{"compound": "Ga2AlPAs2", "space_group": "I-4m2", "system": "+3% biaxial strain in the (001) plane, other dimensions held", "method": "PBE", "energy relative to the unstrained structure [meV per atom]": 17.94, "average in-plane stress (σ_xx + σ_yy)/2 (tensile > 0) [GPa]": 4.071}
{"compound": "Dion–Jacobson layered perovskite CsLaNb₂O₇", "method": "PBE", "calculated lowest direct band-gap energy E_dir [eV]": 1.737}
{"compound": "Au₄InSn", "space_group": "R3", "method": "r²SCAN", "cell volume per atom [Å³ per atom]": 20.1}
{"compound": "Cu₂MgSiSe₄", "space_group": "P3̄m1", "method": "PBE", "volumetric mass density [g cm⁻³]": 4.434, "mean distance to the closest neighbouring atom [angstrom]": 2.344, "cell parameter a [angstrom]": 3.811, "lattice constant c [angstrom]": 14.75, "mean distance between the Se site and its first-shell neighbors [angstrom]": 2.451, "lab value": "Cu2MgSiSe4 (phase not stated): density = 4.676 g/cm³ (single crystal, orthorhombic, calculated from X-ray cell)"}
{"compound": "ordered WS₀.₅Se₁.₅", "space_group": "P2/m", "system": "+2% biaxial strain in the (001) plane", "method": "GFN1-xTB (tight binding)", "energy relative to the unstrained structure [meV per atom]": 9.258, "average in-plane stress (σ_xx + σ_yy)/2 (tensile > 0) [GPa]": 3.907}
{"compound": "Nb₂O₂F₃", "space_group": "C2/c", "system": "+3% biaxial strain in the (001) plane", "method": "PBEsol", "cell volume per atom [Å³ per atom]": 13.2, "lab value": "unstrained Nb2O2F3 (C2/c): volume = 12.79 Å³/atom (296 K, diffraction)"}
{"compound": "TaW2SnSe3S5", "space_group": "P3m1", "method": "PBE+D3(BJ)", "cell parameter a [angstrom]": 3.315, "minimum first-shell distance around W [angstrom]": 2.432, "d_max from W to its first coordination shell [angstrom]": 2.550}
{"compound": "scandium orthotantalate (ScTaO₄)", "space_group": "P4̄m2", "method": "PBEsol", "calculated band gap [eV]": 2.56}
{"compound": "NiFe", "space_group": "C2/c", "method": "PBEsol", "mean density of states in a window of roughly ±0.4 eV centred on E_F [states/eV per atom]": 1.062, "electron spin polarization in an energy window around E_F [%]": -39.73, "largest atomic spin magnetic moment [Bohr magnetons]": 2.528, "relative energy vs. Pmmn ordering [meV per atom]": 2.675, "lab value": "Fe0.5Ni0.5 (alloy, Fm-3m): ordered moment = 2.54 μB (single crystal, for Fe, 300 K, disordered, neutron scattering)"}
{"compound": "nickel(II) niobate (NiNb₂O₆)", "space_group": "P1̄", "method": "PBEsol", "volumetric mass density [g cm⁻³]": 5.199, "mean distance to the closest neighbouring atom [angstrom]": 1.842, "cell parameter a [angstrom]": 4.974, "lattice constant b [angstrom]": 7.367, "lattice constant c [angstrom]": 9.142, "mean distance between the Nb site and its first-shell neighbors [angstrom]": 1.873}
{"compound": "ordered ZnTe₀.₇₅Se₀.₂₅", "space_group": "P4̄3m", "method": "r2SCAN+D3(BJ)", "remark": "doubtful: it includes the strain energy of another functional's geometry", "ΔH_f [eV atom⁻¹]": -0.58}
{"compound": "ordered Sn₀.₅Si₀.₅InO₃", "space_group": "I4/m", "method": "MACE-MPA-0 (machine-learned potential)", "remark": "without LO-TO splitting", "highest optical phonon frequency at Γ [cm^-1]": 692}
{"compound": "rutile hafnium(IV) oxide", "system": "-1% uniaxial strain along [100]", "method": "PBEsol", "cell volume per atom [Å³ per atom]": 12.3, "lab value": "unstrained HfO2 (P21/c): volume = 11.53 Å³/atom (diffraction)"}
{"compound": "CuRuCoNi", "space_group": "F4̄3m", "method": "r²SCAN", "mean density of states in a window of roughly ±0.2 eV centred on E_F [states/eV per atom]": 0.512, "⟨v_F⟩ [10⁵ m/s]": 3.354, "electron spin polarization in an energy window around E_F [%]": -37.50, "largest atomic spin magnetic moment [Bohr magnetons]": 2.160}
{"compound": "magnesium monoxide (MgO)", "space_group": "Pm3̄n", "method": "mBJ", "calculated lowest direct band-gap energy E_dir [eV]": 5.397, "lab value": "MgO (rock-salt, Fm-3m): band gap = 7.8 eV (approximate)"}
{"compound": "ordered Hg₀.₁₂₅Zn₀.₈₇₅S₀.₇₅Se₀.₂₅", "space_group": "Cm", "method": "LDA", "ΔH_f [eV atom⁻¹]": -0.78}